Computed values

Q: What does r²SCAN+U, scaled to measurement give for ordered Mg0.5Zn0.5S [P-4m2, tetragonal]?
A: The r2SCAN+U-derived photon energy of Mn(II) emission is 2.25 eV.

Q: What does hybrid DFT (HSE06) give for ordered In0.5Ga0.5N [P-4m2, tetragonal]?
A: The theoretical bandgap energy is 1.11 eV.
Measurements on In0.5Ga0.5N (alloy, wurtzite, P63mc) find a band gap of 1.75 eV (film, 295 K, optical absorption).

Q: What does DFT (r2SCAN) give for GaRe3N6 [P6322]?
A: The G is 127 GPa and the elastic modulus is 318 GPa.

Task: estimate the r²SCAN+U result for Ti9W2O24 [C2/m].
Answer: volume 12.0 Å³ per atom

Q: What does DFT (r2SCAN) give for BeTiN2 [Pna21]?
A: The G is 74 GPa and the elastic modulus is 194 GPa.

Task: estimate the r²SCAN+rVV10 result for Al6RbO2N5 [P-4m2, tetragonal].
Answer: compression modulus 155 GPa

Q: What does r²SCAN+rVV10 give for CuNa3Te2 [I4132, cubic]?
A: The volume is 29.5 Å³ per atom.

Q: What does DFT (r2SCAN) give for Ni6Al2C [Fm-3m]?
A: The net magnetic moment μ is 0.00 μB per atom.